First-principles data

1. trigonal C3CrMoTa [P3m1], +1% biaxial strain in the (0001) plane: r2SCAN N(E) within ~0.2 eV of EF 0.449 states/eV per atom, spin polarization around the Fermi energy 13.50 %, highest spin magnetic moment among all atomic sites 2.050 Bohr magnetons
2. VIrS4 [P21/c], at 5 GPa: PBE net magnetic moment μ 0.28 Bohr magnetons per atom
3. tetragonal MoNRu [P4/nmm]: PBEsol volume 11.7 A^3/atom
4. Y2In3AlN6 [Pmm2], at 4 GPa: PET-MAD-S 1.6 (machine-learned potential) volume 12.4 A^3/atom
5. hexagonal GST [P-3m1], -1.6% biaxial strain in the (0001) plane: HSE06@PBE calculated Eg (direct) 0.652 eV [experiment: unstrained Ge2Sb2Te5 (hexagonal, P-3m1): optical gap 0.5 eV]
6. trigonal SSeW [P-3m1]: GFN1-xTB (tight binding) volume 17.9 A^3/atom
7. A-type lutetium oxide [P-3m1]: PBEsol elastic constant C33 199.5 GPa, elastic constant C44 88.64 GPa, Poisson's ratio νH in the Hill approximation 0.362, polycrystalline longitudinal sound velocity 4.663 km s⁻¹, transverse elastic wave velocity in the polycrystal 2.167 km s⁻¹, θD from the mean sound velocity 312.4 K [experiment: Lu2O3 (Mn2O3 type, Ia-3): Poisson's ratio 0.287 (polycrystal, 293 K, 96% dense, resonance), longitudinal speed of sound 5.073 km/s (polycrystal, 293 K, 96% dense, resonance), transverse speed of sound 2.772 km/s (polycrystal, 293 K, 96% dense, resonance), Debye temperature 376.1 K (polycrystal, 293 K, from elastic constants, 96% dense)]
8. cubic perovskite MoO3Pb: PBEsol volume 12.6 A^3/atom
9. monoclinic CaH6Hf [C2/m]: LDA volume 7.4 A^3/atom
10. hexagonal BaFe3Ni6P5 [P63/mmc]: PBE enthalpy of formation -0.63 eV atom⁻¹
11. tetragonal LaSc [P4/mmm], +2% biaxial strain in the (001) plane: PBEsol (remark: without LO-TO splitting) ω_max(Γ) 169 cm-1
12. rhombohedral ordered Cs0.25K0.75Cl [R-3m], -2.4% uniaxial strain along [11-20], other dimensions held: PBE calculated band gap 4.98 eV
13. clinoenstatite (magnesium metasilicate) [P21/c]: mBJ electron effective mass m* 0.49 mₑ
14. Ni4SiGe3 [Pm], +2% uniaxial strain along [010]: rSCAN calculated band gap 0.00 eV
15. orthorhombic Ba2O9SrTi3 [Cmmm]: r2SCAN electron effective mass m* 0.63 mₑ
16. tetragonal AgBr3Cu2 [I-4m2]: PBEsol enthalpy of formation -0.34 eV atom⁻¹
17. rhombohedral CGe4Si5 [R3m], +1% uniaxial strain along [0001]: GFN1-xTB (tight binding) volume 20.6 A^3/atom
18. orthorhombic PbZrO3 (lead zirconate) [Amm2], +3% biaxial strain in the (100) plane: PBEsol (remark: without LO-TO splitting) ω_max(Γ) 560 cm-1
19. Pb4SnSe5 [I4/mmm]: r2SCAN calculated Eg (direct) 0.293 eV
20. trigonal Cl2KTl [P-3m1]: MACE-MPA-0 (machine-learned potential) volume 34.1 A^3/atom
21. trigonal ordered Mg0.5Cd0.25Zn0.25O [P3m1], P3m1 order with 40% unlike pairs: PBE volume 13.3 A^3/atom
22. monoclinic CrFe4 [C2/m]: MACE-MPA-0 (machine-learned potential) volume 11.8 A^3/atom
23. monoclinic BaPSe3 [P21/c], -0.8% uniaxial strain along [001]: PBE calculated band gap 2.13 eV
24. rhombohedral BiMnO3 (bismuth manganite) [R3c]: LDA (remark: doubtful: it includes the strain energy of another functional's geometry) enthalpy of formation -1.61 eV atom⁻¹
25. monoclinic Li2CO3 (lithium carbonate) [C2/m]: r2SCAN calculated Eg (direct) 5.494 eV [experiment: Li2CO3 (C2/c): optical gap 7.5 eV (roughly, between 7.1 and 7.6 eV by the onset's assumed shape, at 295 K, by reflection electron energy loss spectroscopy)]
26. orthorhombic Nb2Pd3Se8 [Pbam], -2.4% uniaxial strain along [100]: PBEsol calculated Eg (direct) 0.500 eV
27. orthorhombic Co2PdPt [Pmmm]: SevenNet-0 (machine-learned potential) volume 13.5 A^3/atom
28. RuCuAl2 [P4/mmm], -3% biaxial strain in the (100) plane: PBEsol lowest q = 0 optical phonon frequency ν_opt (minus sign if imaginary) 155.6 cm-1
29. orthorhombic O9TeW2 [Cmmm], +3% shear strain between [001] and [010]: PBE0@PBE calculated Eg (direct) 3.673 eV
30. tetragonal MgO2 (magnesium peroxide) [I41/amd]: PBE volume 12.8 A^3/atom
31. trigonal ZnSnN2 (zinc tin nitride) [P3m1]: r2SCAN (remark: doubtful: it includes the strain energy of another functional's geometry) enthalpy of formation 0.03 eV atom⁻¹
32. rhombohedral HfNbO6Pb2 [R3m]: SevenNet-l3i5 (machine-learned potential) bulk modulus 131 GPa